Compound & Symmetry & Theory & Result & lab value \\
\hline
O8 Ra3 Sb2 & R-3m & derived from HSE06, and from the study of self-trapping (r²SCAN, with the carrier's self-interaction removed) & calculated band-gap energy reduced by the depth of the small hole polaron level 1.68 eV & - \\
ZnO (zinc oxide) & F-43m & r2SCAN meta-GGA & atomic volume 11.8 Å3/atom & ZnO (P63mc): volume 11.90 Å³/atom (293 K, diffraction) \\